Compound & Symmetry & Functional & Remark & Result & observed \\
\hline
SnS2 & I-42d, #122 & hybrid DFT (HSE06) & - & theoretical Eg (direct) 2.79 eV; theoretical band gap including spin-orbit coupling 2.78 eV & SnS2 (CdI2 type (C6), P-3m1): smallest direct gap = 2.88 eV (direct transition, optical absorption); SnS2 (phase not stated): band gap = 2.18 eV (bulk) \\
Sr3CoON2 & P4/mmm, #123 & hybrid DFT (HSE06) & - & theoretical Eg (direct) 2.39 eV; theoretical band gap including spin-orbit coupling 2.16 eV & - \\
BaGa2Se4 & P4/nbm & r2SCAN+rVV10 & - & theoretical Eg (direct) 2.22 eV & - \\
AgBi5Nb4O18 & Cm, #8 & hybrid DFT (HSE06) & - & theoretical Eg (direct) 4.03 eV; theoretical band gap including spin-orbit coupling 3.50 eV; calculated density 7.78 g/cm³; E_hull (compound itself excluded from the hull) 16 meV/atom & - \\
YTa3N6 & P2_1/m, #11 & HSEsol & - & theoretical Eg (direct) 1.25 eV; theoretical band gap including spin-orbit coupling 1.23 eV; calculated density 10.75 g/cm³; E_hull (compound itself excluded from the hull) 58 meV/atom & - \\
Ba3GeCl2 & Immm, #71 & r2SCANh & - & theoretical Eg (direct) 0.47 eV; calculated density 4.19 g/cm³; E_hull (compound itself excluded from the hull) 15 meV/atom & - \\
Zn5Se4S & R3m, #160 & hybrid DFT (HSE06) & - & theoretical Eg (direct) 2.37 eV; theoretical band gap including spin-orbit coupling 2.23 eV; calculated density 4.97 g/cm³; E_hull (compound itself excluded from the hull) 8 meV/atom & ZnS0.2Se0.8 (P63mc): band gap = 2.84 eV (nanostructure, UV-vis absorption edge) \\
Cs3Tb2Br9 & R-3c, #167 & hybrid DFT (HSE06) & 4f levels left out & theoretical Eg (direct) 5.11 eV; theoretical band gap including spin-orbit coupling 5.06 eV & - \\
Ga2Ti2O7 & P2_1/c, #14 & hybrid DFT (HSE06) & - & theoretical Eg (direct) 5.07 eV; theoretical band gap including spin-orbit coupling 5.03 eV & - \\
Bi4Se3S3 & Pmc2_1, #26 & hybrid DFT (HSE06) & - & theoretical Eg (direct) 1.70 eV & - \\
MgCd2ZnTe4 & I-4, #82 & HSE06+D3 & - & theoretical Eg (direct) 2.28 eV; theoretical band gap including spin-orbit coupling 1.98 eV; calculated density 5.43 g/cm³; E_hull (compound itself excluded from the hull) 22 meV/atom & - \\
NdSbO4 & P2_1/c, #14 & hybrid DFT (HSE06) & 4f levels left out & theoretical Eg (direct) 4.31 eV; theoretical band gap including spin-orbit coupling 4.27 eV & - \\
Ca3Al2O6 & R-3, #148 & hybrid DFT (HSE06) & - & theoretical Eg (direct) 4.99 eV; calculated density 2.97 g/cm³; E_hull (compound itself excluded from the hull) 69 meV/atom & Ca3Al2O6 (cubic, Pa-3): density = 3.038 g/cm³ (298 K) \\
HgCdTeS & I212121 & hybrid DFT (HSE06) & - & theoretical Eg (direct) 0.84 eV; theoretical band gap including spin-orbit coupling 0.69 eV & - \\
PbSb2O6-type CaSb2O6 & P-31m & hybrid DFT (HSE06) & - & theoretical Eg (direct) 5.24 eV; theoretical band gap including spin-orbit coupling 4.89 eV; calculated density 5.23 g/cm³; E_hull (compound itself excluded from the hull) -98 meV/atom & band gap = 3.6 eV (layered structure) \\
trirutile-type Bi2MgO6 & - & hybrid DFT (HSE06) & - & theoretical Eg (direct) 1.09 eV & optical gap = 1.61 eV (diffuse reflectance) \\
Bi2ZrO5 & Pnma, #62 & r2SCANh & - & theoretical Eg (direct) 2.49 eV; theoretical band gap including spin-orbit coupling 2.10 eV; calculated density 9.21 g/cm³; E_hull (compound itself excluded from the hull) 62 meV/atom & - \\
K2Ag2GeSe4 & Fddd & hybrid DFT (HSE06) & - & theoretical Eg (direct) 2.09 eV; theoretical band gap including spin-orbit coupling 2.02 eV & K2Ag2GeSe4 (orthorhombic): band gap = 2.0 eV \\
SrP2O6 & P2_1/c, #14 & hybrid DFT (HSE06) & - & theoretical Eg (direct) 7.50 eV; theoretical band gap including spin-orbit coupling 7.48 eV; calculated density 3.20 g/cm³; E_hull (compound itself excluded from the hull) -24 meV/atom & SrP2O6 (amorphous): optical gap = 6.8 eV (metaphosphate glass, thin sample, edge at 180 nm, VUV transmission edge), density = 3.15 g/cm³ (melt-quenched glass) \\
AsS & Pbcn, #60 & hybrid DFT (HSE06) & - & theoretical Eg (direct) 1.25 eV & - \\
LaLu3S6 & P2_1/m, #11 & hybrid DFT (HSE06) & - & theoretical Eg (direct) 1.81 eV; theoretical band gap including spin-orbit coupling 1.80 eV; calculated density 6.17 g/cm³; E_hull (compound itself excluded from the hull) -5 meV/atom & - \\
antifluorite Mg2Ge & Fm-3m, #225 & hybrid DFT (HSE06) & - & theoretical Eg (direct) 1.83 eV; theoretical band gap including spin-orbit coupling 0.43 eV & smallest direct gap = 1.64 eV (antifluorite, E0 transition at k = 0, tentative assignment, electroreflectance), band gap = 0.55 eV (polycrystal, thermal gap, extrapolated to 0 K) \\
InNbO4 & P2/c, #13 & hybrid DFT (HSE06) & - & theoretical Eg (direct) 4.96 eV; theoretical band gap including spin-orbit coupling 4.84 eV & - \\
CoPt3O6 & Cmmm & r2SCAN+U & - & theoretical Eg (direct) 0.52 eV & - \\